Formula; Space group; Case; Functional; Remark; Result; experiment
ZnWN2; No. 194; (10-10) plane strained biaxially by -2.25%; hybrid DFT (HSE06); -; computed band gap E_g 1.08 eV; -
SnGe3Se4; No. 8; -; DFT (LDA); -; formation energy from the elements -0.15 eV per atom; -
Fr2PdH6; No. 225; -; DFT (r2SCAN); -; cell volume per atom 21.5 Å^3/atom; -
Cd5Se3Te2; Imm2; -0.8% biaxial strain in the (010) plane; DFT (r2SCAN); -; lowest q = 0 optical phonon frequency ν_opt (minus sign if imaginary) 30.25 1/cm; -
β-NaFeO2-type MgSiN2; -; (001) plane strained biaxially by +1.6%; DFT (r2SCAN); without LO-TO splitting; highest phonon wavenumber at q = 0 (without LO–TO splitting) 958 1/cm; unstrained MgSiN2 (wurtzite-derived orthorhombic, Pna21): highest zone-centre phonon = 1026 cm⁻¹ (powder, Raman)
ScSi2; No. 63; -; DFT-PBEsol; -; lowest q = 0 optical phonon frequency ν_opt (minus sign if imaginary) 160.4 1/cm; -
CaB2HfO6; R-3c; -; AM05; -; computed band gap E_g 5.07 eV; -
ZnHgSn2O6; No. 146; in the unit cell of ZnHgPb2O6; QSGW; -; computed band gap E_g 1.99 eV; -